Calculated properties

PtCo3SiS2 (R-3m), at 15 GPa by GGA-PBE → net magnetic moment 0.3 μB/atom
S2Se2VW (P3m1, trigonal) by GGA-PBE → net magnetic moment 0.1 μB/atom
BaFeO3 (Pm-3m, cubic), +2.25% shear strain between [001] and [110] by LDA → net magnetic moment 0.7 μB/atom; vs experiment: unstrained BaFeO3 (cubic perovskite, Pm-3m): saturation moment per atom = 0.7 μB (powder, in a saturating field, magnetisation)
PtTe4V (P2/m, monoclinic), -1.5% biaxial strain in the (100) plane by LDA → net magnetic moment 0.3 μB/atom
Li2NiO4Zr (C2/m, monoclinic) by PW91 → net magnetic moment 0.2 μB/atom
K4CrPtF12 (R-3m) by PBE+U → net magnetic moment 0.1 μB/atom
B2 MnPd (Pm-3m) by LDA → net magnetic moment 0.0 μB/atom
CoMnNiPt (Pmmm, orthorhombic) by WC → net magnetic moment 1.1 μB/atom
Li3O6TlV2 (Pc, monoclinic) by PBE+U → net magnetic moment 0.2 μB/atom
cubic perovskite BaCrO3 (Pm-3m, cubic) by LDA (remark: not the ground state) → net magnetic moment 0.4 μB/atom
V2In3MnO9 (Ama2) by r²SCAN → net magnetic moment 0.0 μB/atom
rutile iron(II) fluoride (P42/mnm, tetragonal), +2.25% shear strain between [110] and [001] by HSE06 → net magnetic moment 0.0 μB/atom; vs experiment: FeF2 (amorphous): saturation moment per atom = 1.3 μB (film, approximate; saturated at high field, below 21 K, magnetization)
CrFeO3 (R-3, rhombohedral), -2.4% uniaxial strain along [0001] by GGA-PBE → net magnetic moment 0.4 μB/atom
MnNiPdPt (Pmmm, orthorhombic) by r²SCAN → net magnetic moment 1.4 μB/atom
BaO6Ru2Sr (Imm2, orthorhombic), at 10 GPa by GGA-PBEsol → net magnetic moment 0.3 μB/atom
TmNiAs (F-43m) by WC (remark: doubtful: the run may have ended in a false, metastable or unconverged electronic or spin state) → net magnetic moment 0.6 μB/atom